GeSi₂ in Cmc2₁ by DFT-HSE06 -> net magnetization 0.00 Bohr magnetons per atom
ITaTe₄ in P1̄ by r2SCAN+D4 -> minimum splitting between the top two valence bands near the VBM 0.22 eV, smallest principal effective mass of holes 0.37 mₑ, largest principal effective mass of holes 1.54 mₑ, vertical energy spacing from the valence band edge to the next band below 0.32 eV, average in-plane m_e* 0.76 mₑ
La₃NpO₈ in C2/c by DFT-r2SCAN -> mass density 7.28 g/cm^3, formation energy with respect to competing phases 20 meV per atom, crystal binding energy relative to isolated atoms 6.66 eV/atom
LiMgO₄V in Cmcm by DFT-r2SCAN -> ε_s 13.6; vs expt.: static permittivity 9.1 (microwave dielectric measurement)
AsBeLi in P4/nmm by time-dependent LDA -> energy of the dominant peak in the electron energy-loss spectrum from time-dependent DFT 16.5 eV
NdO₄Pa in P4/mmm by DFT-r2SCAN -> ε_∞ 5.11, lowest Γ-point optical vibrational wavenumber 118 cm-1, highest zone-centre phonon wavenumber with the longitudinal-optical (LO) correction 621 cm-1, average frequency ω_avg of the polar lattice vibrations 216 cm-1
Pd3InH in Pm-3m by DFT-r2SCAN -> room-temperature resistivity 14.3 micro-ohm cm
D022 tantalum trialuminide in I4/mmm by DFT-r2SCAN -> r2SCAN electron-phonon resistivity at room temperature in the lowest-resistivity direction 23.06 micro-ohm cm, r2SCAN electrical resistivity anisotropy ratio (max/min) 1.05, phonon contribution to the resistivity at 77 K (Ziman formula, r2SCAN meta-GGA) 1.92 micro-ohm cm, phonon-limited (1/ρ)(dρ/dT) at room temperature 0.42 % per K, r2SCAN Drude scattering time τ at room temperature 55.9 fs, ħω_p (r²SCAN) 1.93 eV